Calculated properties

Formula & Space group & System & Theory & Remark & Result & experiment \\
\hline
Hf2ZrNi4Sb4 & I-42m & Co substituting for Ni, 1 in 16 & MS1 & - & calculated largest energy gap near the Fermi level 0.522 eV; calculated ε(lowest unoccupied) − ε(highest occupied) 0.522 eV & - \\
BaAs$_2$ & Pc & P$_\text{As}$ center (site 4 of 6), sublattice concentration 1/24 & BEEF-vdW & - & calculated largest energy gap near the Fermi level 0.487 eV; calculated ε(lowest unoccupied) − ε(highest occupied) 0.487 eV & - \\
Cs5Br3I2 & C2/m & S substituting for I, 1 in 6 & DD-r2SCANH & doubtful & calculated largest energy gap near the Fermi level 4.427 eV & - \\
ordered Sc$_{0.625}$In$_{0.375}$N & P2/m & Ti$_\text{Sc}$ center (site 3 of 4), sublattice concentration 1/10 & hybrid DFT (HSE06) & doubtful: a hybrid seldom loses a moment, so this one has probably kept a false state from its start & calculated largest energy gap near the Fermi level 1.993 eV; calculated ε(lowest unoccupied) − ε(highest occupied) 0.000 eV; total spin moment m$_s$ of the cell 0.000 μB; maximum local spin moment 0.000 μB & - \\
AgRhF4 & P21/c & Pd substituting for Rh, 1 in 4 & hybrid DFT (HSE06) & - & calculated largest energy gap near the Fermi level 1.752 eV; calculated ε(lowest unoccupied) − ε(highest occupied) 1.752 eV; total spin moment m$_s$ of the cell 1 μB; maximum local spin moment 0.682 μB & - \\
HfSnGe$_2$O$_8$ & C2/m & - & mBJ & - & calculated largest energy gap near the Fermi level 3.762 eV; calculated ε(lowest unoccupied) − ε(highest occupied) 3.762 eV & - \\
Mg2PN3 & Cmc21 & Nb substituting for Mg, 1 in 12 & HISS & doubtful & calculated largest energy gap near the Fermi level 2.142 eV & undoped Mg2PN3 (Cmc21): band gap 5.0 eV (powder, diffuse reflectance) \\
Li7VN4 & P42/nmc & neutral N-on-Li antisite (next to 4 Li, 4 N and 2 V), 48-atom cell & hybrid DFT (HSE06) & doubtful & calculated largest energy gap near the Fermi level 1.809 eV & - \\
TlMnAlF$_6$ & P312 & neutral H$_\text{i}$ center, 27-atom supercell & hybrid DFT (HSE06) & doubtful & calculated largest energy gap near the Fermi level 3.278 eV & - \\
SiO2 & Ibam & - & DFT (LDA) & - & calculated largest energy gap near the Fermi level 5.461 eV; calculated ε(lowest unoccupied) − ε(highest occupied) 5.461 eV & SiO2 (phase not stated): band gap 9.0 eV (indirect) \\
Ca$_2$Al$_2$O$_5$ (dicalcium aluminate) & Ima2 & Ag$_\text{Al}$ center (6-fold site), doped with 25% silver & hybrid DFT (HSE06) & - & calculated largest energy gap near the Fermi level 2.373 eV; calculated ε(lowest unoccupied) − ε(highest occupied) 2.162 eV & - \\
AgBiW$_2$O$_8$ (silver bismuth tungstate) & C2/m & - & DD-r2SCANH & - & calculated largest energy gap near the Fermi level 4.364 eV; calculated ε(lowest unoccupied) − ε(highest occupied) 4.364 eV & - \\
Cd6SSe4Te & Cm & - & PBEsol+D3(BJ) & - & calculated largest energy gap near the Fermi level 0.431 eV; calculated ε(lowest unoccupied) − ε(highest occupied) 0.431 eV & - \\
In$_2$Po$_5$ & - & two-dimensional structure & hybrid DFT (HSE06) & - & calculated largest energy gap near the Fermi level 1.427 eV; calculated ε(lowest unoccupied) − ε(highest occupied) 1.427 eV & - \\
ordered Hf$_{0.25}$Ti$_{0.75}$O$_2$ & Immm & - & rev-vdW-DF2 & - & calculated largest energy gap near the Fermi level 1.950 eV; calculated ε(lowest unoccupied) − ε(highest occupied) 1.950 eV & - \\
Y2ZnO4 & C2/m & Lu substituting for Y (site 2 of 2), 1 in 8 & optB88-vdW & - & calculated largest energy gap near the Fermi level 3.099 eV; calculated ε(lowest unoccupied) − ε(highest occupied) 3.099 eV & - \\
SnGeO2 & P4/nmm & Al substituting for Sn, 1 in 8 & SCAN+rVV10 & - & calculated largest energy gap near the Fermi level 0.495 eV; calculated ε(lowest unoccupied) − ε(highest occupied) 0.035 eV & - \\
Al$_6$Ge$_5$ & R-3c & Ga$_\text{Ge}$ center (6-fold site), sublattice concentration 1/30 & hybrid DFT (HSE06) & - & calculated largest energy gap near the Fermi level 0.710 eV; calculated ε(lowest unoccupied) − ε(highest occupied) 0.000 eV & - \\
Bi$_{12}$SnO$_{20}$ & I23 & P$_\text{O}$ center (3-fold site), sublattice concentration 1/20 & DSH & doubtful & calculated largest energy gap near the Fermi level 1.710 eV & undoped Bi12SnO20 (I23): band gap 2.86 eV (powder, 295 K, diffuse reflectance) \\
La$_5$AgS$_8$ & I-4 & - & RS-DDH & - & calculated largest energy gap near the Fermi level 2.459 eV; calculated ε(lowest unoccupied) − ε(highest occupied) 2.459 eV & - \\
InGa6As7 & Imm2 & Ge substituting for Ga (site 2 of 3), 1 in 12 & hybrid DFT (HSE06) & - & calculated largest energy gap near the Fermi level 0.664 eV; calculated ε(lowest unoccupied) − ε(highest occupied) 0.000 eV & - \\
ordered In$_{0.4}$Al$_{0.6}$N & R3m, no. 160 & Er substitutional on In (site 2 of 2), 1 in 6 & hybrid DFT (HSE06) & doubtful & calculated largest energy gap near the Fermi level 2.256 eV; calculated ε(lowest unoccupied) − ε(highest occupied) 2.256 eV & - \\
K$_2$CaCdSb$_2$ & P-4m2 & - & mBEEF & - & calculated largest energy gap near the Fermi level 1.040 eV; calculated ε(lowest unoccupied) − ε(highest occupied) 1.040 eV & - \\
MgYGaS$_4$ & Imma & neutral V$_\text{S}$ center (next to 1 Ga, 1 Mg and 2 Y), 28-atom supercell & M06 & - & calculated largest energy gap near the Fermi level 1.781 eV; calculated ε(lowest unoccupied) − ε(highest occupied) 1.781 eV & - \\